Calculated properties

InCu₂BS₄ (space group I-4) by r2SCAN => calculated band-gap energy 1.56 eV
CaSO₄·2H₂O gypsum, (010) face by r²SCAN+rVV10 => E_surf 0.33 J/m² [expt.: surface energy 0.358 J/m² (gypsum, single crystal, (010) face, in air, cleavage)]
BaSF (space group C2/m) by r2SCAN => shear modulus of elasticity 23 GPa, Young's modulus E 60 GPa
B1 MnO by HSE06 => average volume per atom 10.8 A^3/atom [expt.: volume 11.02 Å³/atom (diffraction)]
WMoO4 (space group P-1) by HSEsol => calculated band-gap energy 0.39 eV
Fe3Co4Ga (space group P4/mmm) by r2SCAN => theoretical density 8.59 g/cm3, formation energy with respect to competing phases 0 meV/atom, E_coh per atom 4.70 eV per atom, D(EF) 0.17 per eV per atom
BiCuCa (space group F-43m) by r2SCAN => average volume per atom 24.4 A^3/atom
Pd2B (space group Pnnm) by the RPA on the bulk modulus (on r²SCAN's orbitals) => bulk modulus K calculated within the RPA 192 GPa
WRb₂S₄ (space group Pnma) by r²SCAN+rVV10 => shear modulus of elasticity 11 GPa, Young's modulus E 27 GPa
InBiBa₄O₈ (space group Cmmm) by r2SCAN => magnetic moment 0.00 Bohr magnetons per atom
RbCrF5 (space group Pmc21) by r²SCAN+U => formation energy -2.88 eV per atom
perovskite ScYO₃ by r2SCAN => bulk modulus B 178 GPa